Benchmark for Sr5Rh14B10 (Fmmm)

Volume
- measured: 13.74 Å³/atom (diffraction)
- calculated, r2SCAN: 13.76 Å³/atom